Relaxed structures from a DFT study of interstitial C in PbSe (Fm-3m)

They can include metastable forms and reference structures, such as a clean host or a free molecule. Learned potentials proposed many of the starting structures, and made any amorphous part.

A periodic cell (CPb27Se27, charge +2), relaxed in r2SCAN+rVV10:
55
Lattice="9.2109 0 -9.2109 0 9.2109 -9.2109 9.2109 9.2109 0" pbc="T T T"
Se 9.576 9.202 -15.679
Se 15.386 15.342 -15.362
Pb 6.136 9.212 -15.313
Se 12.305 12.284 -15.326
Pb 15.405 12.324 -15.334
Pb 12.363 15.316 -15.268
Pb 12.603 9.218 -15.032
Se 9.2 6.125 -12.381
Se 9.206 12.291 -12.381
Pb 6.157 6.128 -12.263
Pb 3.11 9.211 -12.289
Se 6.15 9.204 -12.275
Pb 9.212 9.215 -12.288
Se 15.338 12.246 -12.293
Pb 6.157 12.292 -12.265
Pb 12.297 12.327 -12.228
Se 12.268 15.345 -12.245
Se 12.291 9.206 -12.112
Pb 17.778 9.209 -9.849
Se 8.968 9.208 -9.45
Se 9.1 3.028 -9.315
Pb 9.123 6.06 -9.297
Pb 9.122 12.372 -9.298
Se 9.107 15.391 -9.312
Pb 12.218 3.178 -9.16
Se 6.037 6.124 -9.22
Se 12.168 6.095 -9.184
Pb 15.269 6.117 -9.176
Pb 6.132 9.215 -9.209
Se 6.037 12.294 -9.214
Se 12.165 12.325 -9.182
Pb 15.265 12.313 -9.186
Pb 12.127 9.225 -9.105
Se 14.951 9.21 -9.062
Pb 12.228 15.247 -9.148
Se 2.747 9.201 -8.853
C 0.993 9.214 -8.224
Se 9.236 6.093 -6.251
Pb 9.32 9.224 -6.291
Se 9.24 12.327 -6.251
Pb 9.261 3.175 -6.201
Pb 9.274 15.251 -6.193
Pb 3.149 3.122 -6.063
Se 6.174 3.066 -6.147
Se 3.091 6.145 -6.119
Pb 6.195 6.099 -6.114
Se 6.312 9.204 -6.13
Se 12.415 9.217 -6.009
Se 9.359 9.211 -3.46
Pb 9.245 6.115 -3.153
Pb 9.235 12.314 -3.156
Se 6.127 6.157 -3.083
Pb 6.118 9.208 -3.09
Se 3.061 3.063 -3.036
Pb 3.096 6.097 -3.017

A periodic cell (CPb27Se27, charge +4), relaxed in r2SCAN+rVV10:
55
Lattice="9.2109 0 -9.2109 0 9.2109 -9.2109 9.2109 9.2109 0" pbc="T T T"
Pb 12.247 9.225 -15.388
Se 9.196 9.198 -15.332
Se 12.628 12.684 -15.003
Se 15.005 14.973 -14.993
C 13.819 13.834 -13.811
Se 15.009 12.686 -12.623
Se 12.637 14.975 -12.62
Se 9.321 6.105 -12.3
Pb 12.277 6.143 -12.275
Se 12.321 9.075 -12.304
Pb 9.213 9.207 -12.297
Pb 15.362 9.232 -12.275
Se 6.149 9.377 -12.272
Se 9.117 12.287 -12.288
Pb 6.176 12.294 -12.243
Pb 6.409 6.444 -12.016
Pb 12.038 12.014 -12.037
Se 12.305 6.108 -9.311
Se 6.136 12.286 -9.301
Pb 6.153 3.043 -9.173
Se 9.209 3.059 -9.215
Pb 9.211 6.13 -9.212
Pb 3.04 6.154 -9.182
Se 3.093 9.197 -9.229
Pb 6.126 9.21 -9.211
Se 9.217 9.182 -9.209
Pb 12.266 9.197 -9.23
Se 15.347 9.201 -9.192
Pb 9.207 12.255 -9.209
Se 9.214 15.305 -9.214
Se 6.123 6.108 -9.104
Se 12.289 12.286 -9.114
Pb 12.021 6.44 -6.398
Pb 6.389 12.017 -6.383
Se 6.235 2.936 -6.231
Pb 9.178 3.039 -6.16
Pb 0.029 6.154 -6.176
Se 2.959 6.288 -6.249
Pb 9.19 9.2 -6.157
Pb 15.337 9.211 -6.154
Pb 12.242 12.29 -6.176
Pb 6.146 6.148 -6.148
Se 9.105 6.106 -6.117
Se 6.116 9.078 -6.104
Se 12.285 9.383 -6.137
Se 9.309 12.283 -6.135
Pb 0.04 3.039 -3.06
Se 9.234 9.197 -3.076
Pb 12.271 9.21 -3.087
Se 2.978 2.933 -2.975
Pb 9.191 6.158 -3.047
Se 6.26 6.293 -2.958
Pb 3.053 3.038 -0.034
Pb 6.17 6.159 -0.03
Pb 9.201 9.189 -0.012

A periodic cell (CPb27Se27), relaxed in r2SCAN+rVV10:
55
Lattice="9.2109 0 -9.2109 0 9.2109 -9.2109 9.2109 9.2109 0" pbc="T T T"
C 12.83 11.622 -15.983
Pb 18.32 15.332 -15.397
Pb 15.367 18.39 -15.372
Se 9.334 9.305 -15.332
Se 15.31 15.355 -15.332
Se 11.889 12.771 -14.885
Pb 12.239 6.153 -12.304
Se 6.182 9.212 -12.268
Pb 9.193 9.237 -12.332
Se 12.329 9.291 -12.338
Pb 18.379 12.292 -12.31
Pb 15.276 15.311 -12.339
Se 9.248 6.183 -12.246
Se 9.208 12.32 -12.206
Se 15.334 12.268 -12.238
Se 12.299 15.416 -12.214
Pb 12.281 12.283 -12.005
Pb 9.18 6.091 -9.252
Se 3.153 9.114 -9.269
Pb 6.16 9.136 -9.273
Pb 12.257 9.162 -9.292
Se 6.192 6.102 -9.184
Se 9.279 9.201 -9.192
Se 15.405 9.174 -9.188
Se 6.236 12.234 -9.224
Pb 15.333 12.228 -9.229
Pb 9.169 12.253 -9.23
Pb 12.235 15.307 -9.249
Se 9.258 15.351 -9.164
Se 9.289 3.057 -9.141
Se 12.332 6.089 -9.115
Pb 3.099 12.095 -9.119
Se 12.355 12.253 -9.056
Pb 3.089 9.334 -6.273
Pb 5.973 12.106 -6.253
Pb 8.988 3.089 -6.184
Pb 6.081 6.099 -6.181
Pb 12.237 6.437 -6.212
Pb 9.162 9.235 -6.184
Se 12.381 9.372 -6.175
Se 6.029 3.083 -6.101
Se 9.225 6.243 -6.102
Se 3.085 6.258 -6.092
Se 6.249 9.143 -6.121
Se 9.204 12.331 -6.074
Pb 2.957 3.187 -6.034
Pb 6.098 3.061 -3.099
Pb 9.167 6.125 -3.124
Pb 6.136 9.193 -3.109
Pb 12.256 9.225 -3.082
Se 3.054 3.1 -3.043
Se 6.168 6.152 -3.03
Se 9.251 9.248 -3.041
Pb 9.18 9.188 -0.054
Pb 6.109 6.079 -0.049

A periodic cell (CPb27Se27, atomic moments summing to 1.2 μB), relaxed in r2SCAN+rVV10 with forces of up to 0.13 eV/Å left:
55
Lattice="9.2109 0 -9.2109 0 9.2109 -9.2109 9.2109 9.2109 0" pbc="T T T"
C 12.879 11.686 -15.988
Pb 18.338 15.372 -15.389
Se 9.274 9.285 -15.32
Se 15.328 15.329 -15.324
Se 11.85 12.758 -14.897
Pb 12.231 6.15 -12.319
Se 6.188 9.198 -12.261
Pb 9.184 9.227 -12.332
Se 12.332 9.249 -12.26
Se 15.359 12.266 -12.265
Pb 15.281 15.321 -12.35
Se 9.25 6.166 -12.233
Se 9.236 12.306 -12.222
Se 12.309 15.387 -12.201
Pb 12.299 12.27 -12.002
Pb 6.142 9.141 -9.291
Pb 12.25 9.174 -9.276
Pb 15.35 12.241 -9.259
Se 6.205 6.114 -9.19
Pb 9.184 6.104 -9.246
Se 3.138 9.11 -9.221
Se 9.266 9.198 -9.174
Se 15.398 9.184 -9.178
Pb 3.126 12.16 -9.156
Se 6.229 12.246 -9.235
Pb 9.198 12.26 -9.24
Pb 12.235 15.324 -9.234
Se 9.257 15.356 -9.153
Se 9.286 3.056 -9.141
Se 12.341 6.082 -9.129
Se 12.338 12.24 -9.061
Pb 3.097 9.337 -6.273
Pb 6.04 12.165 -6.27
Pb 8.944 3.066 -6.207
Pb 6.071 6.121 -6.2
Pb 12.245 6.441 -6.227
Pb 9.162 9.229 -6.18
Pb 15.326 9.188 -6.182
Se 6.033 3.062 -6.107
Pb 2.971 3.188 -6.063
Se 3.085 6.224 -6.068
Se 9.223 6.217 -6.083
Se 6.205 9.144 -6.117
Se 12.331 9.363 -6.104
Se 9.191 12.331 -6.094
Pb 6.103 3.053 -3.106
Pb 9.172 6.129 -3.122
Pb 6.112 9.181 -3.119
Pb 12.237 9.222 -3.1
Pb 9.184 12.287 -3.112
Se 3.095 3.088 -3.023
Se 6.18 6.14 -3.034
Se 9.248 9.233 -3.026
Pb 6.107 6.104 -0.056
Pb 9.173 9.189 -0.047

A periodic cell (CPb27Se27, charge -2), relaxed in r2SCAN+rVV10:
55
Lattice="9.2109 0 -9.2109 0 9.2109 -9.2109 9.2109 9.2109 0" pbc="T T T"
Pb 12.384 12.392 -18.266
C 12.885 12.876 -16.038
Pb 15.119 12.401 -15.541
Pb 12.309 15.061 -15.513
Se 15.448 15.453 -15.382
Se 9.201 9.113 -15.259
Se 11.807 11.796 -14.886
Pb 15.253 9.245 -12.377
Pb 15.287 15.348 -12.378
Se 6.156 9.224 -12.266
Pb 9.165 9.205 -12.315
Se 15.32 12.315 -12.292
Se 9.214 6.139 -12.203
Se 12.281 9.176 -12.162
Se 9.18 12.267 -12.161
Se 12.314 15.349 -12.224
Pb 12.249 12.281 -12.056
Se 12.416 6.287 -9.257
Pb 6.122 9.246 -9.272
Pb 15.365 12.308 -9.271
Se 6.307 12.363 -9.31
Pb 9.226 0.042 -9.205
Pb 9.211 6.127 -9.226
Se 6.244 6.211 -9.236
Pb 12.268 9.246 -9.189
Se 15.459 9.262 -9.219
Pb 9.24 12.286 -9.182
Pb 12.288 15.349 -9.241
Se 9.312 15.4 -9.16
Se 9.316 3.107 -9.083
Se 3.156 9.247 -9.131
Se 9.284 9.215 -9.127
Se 12.393 12.335 -9.068
Se 6.002 3.081 -6.151
Pb 6.101 6.13 -6.225
Pb 3.063 8.971 -6.217
Pb 15.254 9.232 -6.21
Pb 9.19 15.287 -6.175
Pb 8.967 3.046 -6.145
Se 3.12 6.026 -6.098
Se 9.205 6.083 -6.079
Se 6.14 9.204 -6.136
Pb 9.167 9.182 -6.149
Pb 12.189 12.173 -6.065
Se 12.296 9.169 -6.049
Se 9.198 12.224 -6.042
Se 3.047 3.058 -3.067
Pb 6.029 3.077 -3.149
Pb 3.007 6.077 -3.122
Pb 9.17 6.103 -3.125
Se 6.169 6.183 -3.088
Pb 12.211 9.194 -3.127
Pb 9.164 12.256 -3.112
Se 9.214 9.198 -2.986
Pb 6.165 6.2 -0.105

A periodic cell (CPb27Se27, charge -1, atomic moments summing to 0.6 μB), relaxed in r2SCAN+rVV10 with forces of up to 0.14 eV/Å left:
55
Lattice="9.2109 0 -9.2109 0 9.2109 -9.2109 9.2109 9.2109 0" pbc="T T T"
Pb 12.34 12.424 -18.303
C 12.861 12.9 -16.005
Pb 15.165 12.423 -15.495
Pb 12.307 15.151 -15.506
Se 15.455 15.43 -15.356
Se 9.191 9.12 -15.278
Se 11.835 11.802 -14.883
Pb 15.258 9.242 -12.37
Pb 15.307 15.358 -12.352
Se 6.162 9.227 -12.257
Pb 9.167 9.206 -12.324
Se 15.337 12.32 -12.272
Se 12.32 15.327 -12.272
Se 9.232 6.127 -12.224
Se 12.293 9.175 -12.161
Se 9.193 12.266 -12.176
Pb 12.264 12.271 -12.051
Se 12.384 6.261 -9.253
Pb 6.122 9.25 -9.272
Pb 15.36 12.318 -9.265
Se 6.275 12.354 -9.267
Pb 12.279 15.364 -9.27
Pb 9.206 0.035 -9.225
Pb 9.191 6.137 -9.243
Se 6.223 6.203 -9.209
Pb 12.252 9.234 -9.217
Se 15.437 9.269 -9.201
Pb 9.199 12.282 -9.204
Se 9.307 15.387 -9.172
Se 9.305 3.108 -9.104
Se 9.277 9.223 -9.142
Se 3.151 9.268 -9.118
Se 12.376 12.323 -9.073
Pb 8.982 3.041 -6.156
Pb 6.123 6.147 -6.203
Pb 3.037 8.94 -6.218
Pb 9.14 9.187 -6.167
Pb 15.264 9.232 -6.204
Pb 9.176 15.299 -6.177
Se 6.01 3.07 -6.14
Se 3.147 5.996 -6.124
Se 9.283 6.071 -6.101
Se 12.281 9.123 -6.056
Se 6.116 9.215 -6.127
Se 9.212 12.237 -6.055
Pb 12.187 12.151 -6.056
Se 3.053 3.07 -3.054
Pb 6.055 3.071 -3.121
Pb 3.018 6.096 -3.11
Pb 9.181 6.104 -3.127
Se 6.181 6.172 -3.078
Pb 12.217 9.189 -3.119
Pb 9.172 12.252 -3.108
Se 9.227 9.192 -3.001
Pb 6.162 6.19 -0.095

A periodic cell (CPb27Se27, charge +1, atomic moments summing to 0.6 μB), relaxed in r2SCAN+rVV10 with forces of up to 0.23 eV/Å left:
55
Lattice="9.2109 0 -9.2109 0 9.2109 -9.2109 9.2109 9.2109 0" pbc="T T T"
C 12.84 11.652 -15.947
Pb 18.311 15.35 -15.404
Pb 15.355 18.39 -15.369
Se 9.324 9.303 -15.341
Se 15.303 15.323 -15.31
Se 11.879 12.779 -14.9
Se 9.269 6.164 -12.256
Pb 12.244 6.163 -12.295
Se 6.188 9.217 -12.257
Pb 9.192 9.225 -12.333
Se 12.34 9.288 -12.32
Pb 15.301 15.327 -12.329
Se 9.257 12.306 -12.242
Se 15.367 12.273 -12.244
Se 12.319 15.393 -12.226
Pb 12.313 12.286 -11.981
Pb 9.164 6.104 -9.268
Pb 6.146 9.136 -9.283
Pb 12.245 9.158 -9.3
Pb 9.166 12.251 -9.258
Pb 12.231 15.316 -9.266
Se 9.271 3.055 -9.161
Se 6.183 6.103 -9.167
Se 3.12 9.12 -9.228
Se 9.264 9.205 -9.187
Se 15.373 9.192 -9.155
Pb 3.088 12.13 -9.181
Se 6.197 12.247 -9.197
Pb 15.33 12.23 -9.24
Se 9.257 15.345 -9.165
Se 12.325 6.066 -9.109
Se 12.32 12.237 -9.054
Pb 3.095 9.28 -6.267
Pb 8.94 3.072 -6.221
Pb 6.096 6.114 -6.187
Pb 12.246 6.48 -6.224
Pb 9.144 9.222 -6.188
Pb 6.062 12.147 -6.238
Se 6.035 3.068 -6.085
Pb 2.968 3.197 -6.059
Se 3.081 6.241 -6.077
Se 9.238 6.213 -6.105
Se 6.2 9.155 -6.104
Se 12.348 9.385 -6.146
Se 9.202 12.323 -6.108
Pb 6.127 3.061 -3.081
Pb 9.171 6.13 -3.123
Pb 6.136 9.185 -3.095
Se 9.268 9.248 -3.052
Pb 12.254 9.219 -3.08
Pb 9.186 12.291 -3.109
Se 3.105 3.094 -3.025
Se 6.178 6.143 -3.026
Pb 9.15 9.175 -0.065
Pb 6.105 6.099 -0.046

A periodic cell (CPb27Se27, charge +3, atomic moments summing to 0.5 μB), relaxed in r2SCAN+rVV10 with forces of up to 0.19 eV/Å left:
55
Lattice="9.2109 0 -9.2109 0 9.2109 -9.2109 9.2109 9.2109 0" pbc="T T T"
Pb 15.365 15.376 -18.372
Pb 12.237 9.221 -15.396
Pb 18.368 15.37 -15.37
Pb 15.339 18.38 -15.365
Se 9.186 9.204 -15.333
Se 12.629 12.681 -15.003
Se 15.028 14.994 -15.024
C 13.821 13.842 -13.812
Se 15.011 12.679 -12.623
Se 12.611 14.995 -12.603
Se 9.333 6.111 -12.286
Se 12.328 9.072 -12.314
Pb 9.216 9.204 -12.288
Pb 15.367 9.242 -12.267
Se 6.164 9.379 -12.26
Se 9.126 12.279 -12.291
Pb 9.267 15.376 -12.268
Pb 12.27 18.377 -12.293
Pb 6.176 12.326 -12.245
Pb 6.414 6.429 -12.012
Pb 12.052 12.016 -12.05
Se 12.288 6.104 -9.32
Se 6.131 12.281 -9.295
Pb 12.264 15.371 -9.26
Pb 6.161 3.042 -9.163
Se 9.209 3.042 -9.214
Pb 9.209 6.135 -9.214
Se 3.089 9.205 -9.235
Pb 6.131 9.207 -9.207
Se 9.219 9.204 -9.203
Pb 12.268 9.197 -9.241
Se 15.342 9.213 -9.175
Pb 9.211 12.274 -9.211
Se 9.215 15.318 -9.208
Se 6.137 6.112 -9.094
Se 12.285 12.275 -9.123
Pb 12.016 6.423 -6.405
Pb 6.374 12.019 -6.369
Se 2.938 6.29 -6.27
Se 6.223 2.931 -6.219
Pb 9.165 3.035 -6.164
Pb 9.182 9.195 -6.156
Se 12.267 9.373 -6.156
Pb 12.249 12.309 -6.175
Pb 6.108 6.132 -6.099
Se 9.1 6.103 -6.136
Se 6.107 9.074 -6.097
Se 9.301 12.274 -6.138
Pb 0.047 3.041 -3.051
Pb 3.114 6.132 -3.103
Se 9.248 9.213 -3.082
Se 2.992 2.93 -2.989
Se 6.284 6.311 -2.932
Pb 3.048 3.034 -0.046
Pb 9.198 9.181 -0.015

A periodic cell (CPb27Se27, charge +2), relaxed in r2SCAN+rVV10:
55
Lattice="9.2109 0 -9.2109 0 9.2109 -9.2109 9.2109 9.2109 0" pbc="T T T"
Pb 12.298 12.277 -18.387
Se 8.953 9.353 -15.591
Pb 18.386 15.376 -15.372
Pb 12.161 9.172 -15.27
Se 12.225 12.242 -15.304
Pb 15.177 12.358 -15.289
Pb 12.336 15.248 -15.288
Se 15.329 15.384 -15.334
Pb 9.29 9.178 -12.39
Se 9.242 6.068 -12.286
Se 6.212 9.182 -12.259
Se 9.248 12.243 -12.335
Pb 6.166 12.275 -12.26
Se 15.391 12.253 -12.28
Pb 6.178 6.076 -12.212
Se 12.372 9.157 -12.184
Pb 12.352 12.238 -12.201
Pb 9.263 15.25 -12.216
Se 12.314 15.309 -12.232
Pb 3.227 9.168 -12.116
Se 9.376 9.184 -9.551
Pb 9.26 12.356 -9.379
Pb 9.264 6.17 -9.287
Pb 6.062 9.196 -9.278
Pb 6.161 3.07 -9.18
Se 9.206 3.108 -9.212
Pb 3.127 6.076 -9.158
Se 12.285 6.109 -9.165
Se 6.15 6.169 -9.194
Pb 12.316 9.161 -9.183
Se 15.37 9.204 -9.184
Se 6.14 12.279 -9.199
Se 12.268 12.259 -9.166
Pb 6.136 15.33 -9.201
Se 9.216 15.391 -9.219
Se 3.079 9.184 -9.131
Pb 8.463 9.832 -6.87
Pb 9.134 3.044 -6.213
Se 6.133 3.101 -6.136
Se 3.055 6.065 -6.095
Pb 6.052 6.167 -6.079
Pb 15.253 9.233 -6.143
Pb 12.235 12.257 -6.076
Se 9.246 12.503 -6.103
Se 9.311 6.78 -6.035
Se 11.762 9.064 -5.981
Se 5.781 9.18 -5.956
C 9.869 8.607 -5.478
Se 9.363 9.062 -3.58
Pb 0.058 3.054 -3.113
Se 6.18 6.105 -3.054
Se 3.104 3.026 -3.029
Pb 3.14 6.084 -2.993
Pb 6.171 9.153 -3.027
Pb 9.199 9.237 -0.084

A periodic cell (CPb27Se27, charge +2), relaxed in r2SCAN+rVV10 with forces of up to 0.37 eV/Å left:
55
Lattice="9.2109 0 -9.2109 0 9.2109 -9.2109 9.2109 9.2109 0" pbc="T T T"
Pb 9.28 9.194 -18.321
Pb 12.208 9.189 -15.391
Pb 9.206 6.096 -15.264
Pb 9.175 12.247 -15.26
Se 12.251 12.25 -15.348
Pb 15.306 12.297 -15.343
Pb 12.252 15.316 -15.338
Se 15.309 15.418 -15.264
Se 9.065 9.175 -15.161
Se 5.707 9.667 -12.709
Pb 15.237 9.34 -12.355
Pb 12.259 6.121 -12.258
Se 12.252 9.224 -12.33
Pb 12.24 12.293 -12.287
Se 15.314 12.373 -12.276
Se 12.328 15.408 -12.284
Pb 9.246 3.063 -12.205
Se 9.209 6.065 -12.204
Pb 6.238 6.166 -12.155
Se 9.12 12.179 -12.192
Pb 9.265 15.301 -12.175
Pb 9.19 9.107 -12.085
C 6.702 8.611 -11.68
Se 3.221 9.182 -9.313
Se 15.464 9.158 -9.33
Se 6.19 12.195 -9.262
Pb 3.114 6.104 -9.18
Se 6.179 6.083 -9.173
Se 12.332 6.128 -9.219
Pb 6.297 9.119 -9.188
Pb 12.309 9.188 -9.219
Se 12.322 12.242 -9.226
Pb 3.123 12.251 -9.208
Se 9.227 15.339 -9.153
Se 9.241 3.023 -9.138
Pb 6.177 3.075 -9.138
Pb 9.315 6.058 -9.06
Se 9.316 9.171 -9.074
Pb 9.277 12.282 -9.108
Pb 6.205 15.302 -9.113
Pb 15.293 9.178 -6.444
Se 12.204 9.194 -6.171
Se 6.101 3.084 -6.119
Se 3.022 6.139 -6.148
Pb 6.114 6.115 -6.126
Se 9.162 6.125 -6.051
Se 6.052 9.228 -6.119
Pb 9.175 9.188 -6.082
Se 9.159 12.236 -6.058
Pb 12.246 12.278 -6.128
Se 3.055 3.083 -3.068
Pb 11.96 9.172 -3.098
Pb 6.173 3.415 -2.998
Se 6.126 6.307 -3.038
Se 9.064 9.145 -2.933

A periodic cell (CPb27Se27, charge +4), relaxed in r2SCAN+rVV10 with forces of up to 0.11 eV/Å left:
55
Lattice="9.2109 0 -9.2109 0 9.2109 -9.2109 9.2109 9.2109 0" pbc="T T T"
C 16.297 17.412 -16.312
Se 8.731 8.866 -15.631
Se 15.525 15.865 -15.536
Se 12.3 12.306 -15.405
Pb 12.349 9.313 -15.31
Pb 15.394 12.366 -15.318
Se 9.239 6.106 -12.347
Se 12.308 9.184 -12.315
Pb 15.342 9.286 -12.33
Se 9.217 12.228 -12.333
Pb 12.323 12.293 -12.273
Se 15.379 12.289 -12.319
Se 12.325 15.346 -12.333
Pb 6.195 6.132 -12.18
Pb 3.032 9.181 -12.208
Se 6.171 9.204 -12.162
Pb 9.269 9.163 -12.217
Pb 6.219 12.368 -12.178
Pb 9.306 15.276 -12.249
Pb 6.137 15.098 -9.395
Pb 9.416 18.385 -9.417
Se 6.181 6.041 -9.26
Pb 9.281 6.042 -9.268
Se 12.322 6.104 -9.252
Se 9.285 9.123 -9.294
Pb 6.129 9.186 -9.251
Pb 9.307 12.259 -9.267
Pb 12.27 15.279 -9.278
Se 9.218 2.979 -9.234
Pb 6.214 3.13 -9.213
Se 3.142 9.157 -9.208
Pb 12.226 9.169 -9.242
Se 6.154 12.138 -9.203
Se 12.303 12.226 -9.24
Pb 3.094 12.268 -9.23
Se 9.23 15.268 -9.248
Se 15.605 8.866 -8.745
Pb 9.27 3.138 -6.157
Pb 3.035 3.195 -6.157
Se 6.161 3.366 -6.189
Se 9.251 6.043 -6.197
Pb 12.199 6.145 -6.164
Se 3.1 6.21 -6.194
Se 12.168 9.217 -6.178
Se 9.195 12.149 -6.181
Pb 6.134 6.243 -6.112
Pb 9.277 9.204 -6.114
Pb 9.404 15.115 -6.127
Se 6.055 9.444 -6.045
Pb 5.667 0.628 -5.655
Se 9.205 9.161 -3.162
Se 3.123 3.022 -3.141
Pb 3.095 6.11 -3.072
Se 6.181 6.195 -3.115
Pb 0.089 3.061 -3.045

A periodic cell (CPb27Se27, charge +2), relaxed in r2SCAN+rVV10 with forces of up to 0.11 eV/Å left:
55
Lattice="9.2109 0 -9.2109 0 9.2109 -9.2109 9.2109 9.2109 0" pbc="T T T"
Pb 15.337 15.296 -18.356
C 11.691 11.598 -15.951
Se 9.154 9.095 -15.461
Se 15.293 15.366 -15.381
Pb 6.197 9.179 -15.299
Se 12.666 12.687 -14.956
Se 9.296 12.22 -12.488
Se 9.19 6.069 -12.384
Se 12.242 9.276 -12.409
Se 6.103 9.191 -12.31
Pb 9.231 9.161 -12.29
Se 15.373 12.242 -12.263
Pb 9.273 15.297 -12.3
Se 12.247 15.366 -12.336
Pb 6.202 6.125 -12.22
Pb 12.348 6.131 -12.181
Pb 3.118 9.173 -12.223
Pb 6.217 12.253 -12.203
Pb 12.34 12.237 -11.987
Se 9.072 2.981 -9.344
Se 2.96 9.092 -9.271
Se 9.118 9.149 -9.301
Pb 9.149 12.221 -9.271
Se 9.107 15.256 -9.313
Pb 9.15 18.292 -9.272
Se 12.173 5.991 -9.169
Se 6.029 6.07 -9.227
Pb 9.196 6.1 -9.226
Pb 12.257 9.128 -9.217
Pb 6.133 9.163 -9.183
Se 15.228 9.162 -9.234
Pb 2.929 12.137 -9.207
Pb 15.338 12.234 -9.172
Pb 12.279 15.308 -9.205
Se 5.925 12.216 -9.127
Se 12.125 12.17 -9.121
Pb 9.212 2.932 -6.281
Se 9.292 12.17 -6.289
Se 9.246 5.99 -6.247
Se 3.033 6.204 -6.177
Pb 9.201 9.134 -6.163
Pb 3.029 9.195 -6.18
Se 6.007 9.276 -6.177
Se 12.212 9.354 -6.207
Se 6.129 3.075 -6.115
Pb 6.243 6.135 -6.074
Pb 12.318 6.466 -6.101
Pb 6.43 12.234 -6.082
Pb 9.219 15.307 -6.139
Pb 3.176 3.178 -6.035
Se 9.184 9.164 -3.188
Se 3.097 3.074 -3.084
Se 6.098 6.092 -3.106
Pb 9.249 12.235 -3.084
Pb 6.189 9.168 -3.027

A periodic cell (CPb27Se27, charge +2), relaxed in r2SCAN+rVV10:
55
Lattice="9.2109 0 -9.2109 0 9.2109 -9.2109 9.2109 9.2109 0" pbc="T T T"
Se 12.454 12.077 -15.564
Pb 9.271 12.32 -15.368
Pb 12.279 15.278 -15.391
Pb 9.125 6.262 -15.336
Pb 6.24 9.131 -15.349
Se 9.218 9.283 -15.314
Se 15.326 15.345 -15.317
Pb 12.257 12.338 -12.383
Pb 15.321 9.232 -12.291
Se 6.105 9.254 -12.275
Se 12.242 9.295 -12.3
Se 15.282 12.335 -12.276
Pb 9.078 3.121 -12.168
Pb 6.111 6.208 -12.239
Se 9.175 6.196 -12.247
Pb 12.234 6.278 -12.22
Pb 9.124 9.247 -12.247
Se 9.123 12.333 -12.206
Se 12.242 15.441 -12.242
Se 12.191 12.388 -9.523
Pb 12.226 9.169 -9.367
Pb 9.198 12.33 -9.252
Pb 15.403 12.314 -9.298
Pb 12.228 15.36 -9.28
Se 9.195 3.119 -9.156
Se 6.102 6.154 -9.182
Pb 9.137 6.202 -9.211
Se 12.242 6.157 -9.202
Pb 15.331 6.166 -9.226
Se 3.039 9.236 -9.195
Pb 6.098 9.231 -9.218
Se 9.213 9.25 -9.179
Se 15.324 9.231 -9.186
Pb 18.365 9.232 -9.225
Se 6.096 12.31 -9.167
Se 9.184 15.39 -9.188
Pb 12.898 11.583 -6.801
Pb 3.106 9.188 -6.229
Pb 6.192 12.256 -6.213
Se 6.407 3.153 -6.055
Pb 6.177 6.139 -6.122
Se 9.154 6.219 -6.107
Se 6.116 9.23 -6.107
Pb 9.212 9.211 -6.124
Se 2.91 5.52 -5.995
Se 12.173 8.9 -6.014
Se 9.659 12.46 -5.943
C 2.353 3.692 -5.434
Se 2.87 3.255 -3.529
Pb 6.154 3.12 -3.082
Pb 12.204 9.236 -3.106
Se 6.101 6.18 -3.048
Pb 9.145 6.217 -3.046
Se 9.175 9.264 -3.038
Pb 3.107 3.071 -0.094

A periodic cell (CPb27Se27, charge +2), relaxed in r2SCAN+rVV10 with forces of up to 0.34 eV/Å left:
55
Lattice="9.2109 0 -9.2109 0 9.2109 -9.2109 9.2109 9.2109 0" pbc="T T T"
C 12.84 11.694 -15.923
Pb 18.311 15.364 -15.414
Pb 15.347 18.388 -15.367
Se 9.318 9.308 -15.347
Se 15.3 15.288 -15.299
Se 11.855 12.782 -14.911
Se 9.29 6.143 -12.274
Pb 12.262 6.169 -12.289
Pb 9.195 9.215 -12.344
Se 12.35 9.284 -12.306
Pb 6.171 12.269 -12.259
Se 9.304 12.295 -12.276
Pb 15.321 15.341 -12.317
Se 6.199 9.219 -12.246
Se 15.392 12.272 -12.23
Se 12.339 15.367 -12.241
Pb 12.341 12.274 -11.965
Pb 9.152 6.12 -9.287
Pb 6.125 9.138 -9.283
Pb 12.221 9.151 -9.309
Pb 9.15 12.253 -9.284
Pb 12.23 15.336 -9.281
Se 9.242 3.053 -9.182
Se 3.092 9.131 -9.206
Se 9.243 9.21 -9.185
Pb 3.066 12.166 -9.213
Pb 15.332 12.247 -9.244
Se 6.153 12.258 -9.156
Se 9.255 15.335 -9.174
Se 12.318 6.04 -9.101
Se 6.17 6.103 -9.147
Se 15.348 9.216 -9.136
Se 12.281 12.221 -9.06
Pb 8.905 3.054 -6.259
Pb 3.103 9.249 -6.27
Pb 6.113 6.138 -6.175
Pb 12.255 6.509 -6.222
Pb 9.131 9.204 -6.192
Pb 6.111 12.184 -6.213
Se 6.04 3.048 -6.056
Pb 2.967 3.208 -6.072
Se 3.08 6.221 -6.077
Se 9.248 6.191 -6.12
Se 6.17 9.171 -6.085
Se 12.322 9.402 -6.124
Se 9.197 12.323 -6.142
Pb 9.181 6.133 -3.134
Pb 6.143 9.171 -3.083
Se 9.287 9.242 -3.063
Pb 12.263 9.208 -3.077
Pb 9.205 12.283 -3.123
Se 3.156 3.092 -3.006
Se 6.195 6.13 -3.02
Pb 9.131 9.153 -0.081
Pb 6.103 6.12 -0.043
